{"compound": "rutile MgF₂", "method": "HSE06", "modulus of elasticity in shear (isotropic) [GPa]": 54.2, "isotropic Young's modulus [GPa]": 138, "polycrystalline Poisson's ratio ν": 0.272, "C11 [GPa]": 139, "C12 [GPa]": 87.9, "C13 [GPa]": 63.0, "observed": "shear modulus 54.7 GPa (298 K, ultrasonic pulse superposition), Young's modulus 114 GPa (polycrystal), Poisson's ratio 0.27, C11 138 GPa (single crystal), C12 90 GPa (298 K, ultrasonic pulse superposition), C13 62 GPa (single crystal)"}
{"compound": "sulvanite NbCu₃S₄", "method": "r2SCAN", "length of lattice vector a [angstrom]": 5.481, "observed": "a = 5.501 Å (powder XRD)"}
{"compound": "Al₅Y₃O₁₂ garnet", "method": "BLYP", "length of lattice vector a [angstrom]": 12.200, "observed": "a = 12 Å (cubic)"}
{"compound": "beta-Mg₂Si", "system": "structure relaxed at the r²SCAN level", "method": "PBEsol-1/2", "calculated bandgap energy [eV]": 1.37, "observed": "band gap 0.77 eV (cubic)"}